Computed values

[r2SCAN meta-GGA] Zn2SSe (Cm), +1% biaxial strain in the (100) plane: theoretical Eg = 2.21 eV
[rev-vdW-DF2] ordered Sn0.125Ge0.875Se (Cm, #8), [100] axis strained uniaxially by +2%: mean atomic volume = 24.2 Å³/atom
[GFN1-xTB (tight binding)] 2H-GaP: mean atomic volume = 22.5 Å³/atom [lab value: GaP (F-43m): volume = 20.24 Å³/atom (diffraction)]
[GGA-PBE] Dy2O2Te (I4/mmm, #139), +1.5% equibiaxial strain in (001): unit cell dimension a = 4.011 angstrom, cell length c = 12.56 angstrom, ρ_calc = 7.965 g/cm3, average nearest-neighbor distance = 2.518 angstrom, shortest center-to-vertex distance in the O coordination polyhedron = 2.268 angstrom, maximum first-shell O–neighbour separation r_max = 2.268 angstrom [lab value: unstrained Dy2O2Te (I4/mmm): a = 3.921, c = 12.39 Å (powder X-ray diffraction)]
[GGA-PBE] Y2ScInN4 (I-4m2, #119): harmonic mean of the directional hole effective masses = 0.423 m_e
[GGA-PBEsol] Ge2In2STe4 (Cm): electronic density of states near the Fermi level (within about 0.2 eV) = 0.302 states/eV per atom
[GGA-PBEsol] β-Co: average nearest-neighbor distance = 2.447 angstrom, unit cell dimension a = 3.461 angstrom, ⟨d⟩ from the Co site to its 12 NNs = 2.447 angstrom [lab value: a = 3.545 Å (α, fcc, above 422 C)]
[DFT-LDA] RhCo3 (P21/m, #11), -3% equibiaxial strain in (100): maximum first-shell Rh–neighbour separation r_max = 2.648 angstrom, lattice strain perpendicular to the (100) planes = 3.020 %
[GGA-PBEsol] YNbO4 (P-4m2), on the lattice of ScNbO4: theoretical lowest direct band-gap energy E_dir = 2.156 eV [lab value: unstrained YNbO4 (monoclinic fergusonite, C2/c): band gap = 4.56 eV (powder, 300 K, diffuse reflectance)]
[GGA-PBE] cubic SrTiO3 (Pm-3m, #221): electron band mass = 0.54 m_e [lab value: electron mass = 1.8 mₑ (roughly, a density-of-states mass, at light doping, below 9 K, from the electronic specific heat, on Nb-doped single crystals)]
[rev-vdW-DF2] TaMoTe4 (P-6m2): E_f = -0.27 eV per atom
[GGA-PBEsol] InGa3B2Sb6 (P3m1): E_f = 0.24 eV per atom